r2SCAN gives lanarkite-type MoO5Pb2 (uniaxially strained by -1% along [010]) a hole mass (harmonic mean over directions) of 1.921 m_e, an energy relative to the unstrained cell of 0.442 meV/atom and a uniaxial stress, positive in tension of -0.663 GPa.
When Cr2MnS4 (Fd-3m) is measured, the ordered moment is 4.7 μB (powder, for Mn, 4.2 K, neutron diffraction). r2SCAN gives thiospinel Cr2MnS4 (remark: not the ground state) a hole mass (harmonic mean over directions) of 1.011 m_e and a largest spin moment on one atom of 4.154 μB.
LDA+U gives O6SbSn2V (Amm2, #38) (same cell size and shape as Sn2SbNbO6) (remark: doubtful) a hole mass (harmonic mean over directions) of 1.578 m_e.
LDA gives Cu2ScGaO4 (P-3m1) a hole mass (harmonic mean over directions) of 1.237 m_e.
PBEsol gives Ba2O6SnTi (P4/mmm, #123) (remark: doubtful) a hole mass (harmonic mean over directions) of 1.082 m_e.
PBE+D3(BJ) predicts that O4SiSn (P2, #3) (uniaxially strained by +3% along [100]) has a hole mass (harmonic mean over directions) of 4.639 m_e.
PBE gives Pb2HfTiO6 (P4/mmm) a hole mass (harmonic mean over directions) of 0.428 m_e.
PBEsol gives ZrSnSe4 (I-4) (remark: doubtful) a hole mass (harmonic mean over directions) of 0.640 m_e.
PW91 predicts that GaAl3O6 (Cm) (+0.8% uniaxial strain along [001]) has a hole mass (harmonic mean over directions) of 3.382 m_e, an energy relative to the unstrained cell of 0.514 meV/atom and a uniaxial stress, positive in tension of 2.051 GPa.
PBEsol+U gives K2LiS4V (Fddd, #70) ((001) biaxial strain, ε∥ = +2%, ε⊥ = 0) a hole mass (harmonic mean over directions) of 1.818 m_e.
PBE+D4 gives Cs2F4Hg (I4/mmm, #139) (at a pressure of 2 GPa) a hole mass (harmonic mean over directions) of 0.815 m_e.
PBE predicts that ZrSiO4 (P4/nbm) has a hole mass (harmonic mean over directions) of 1.892 m_e.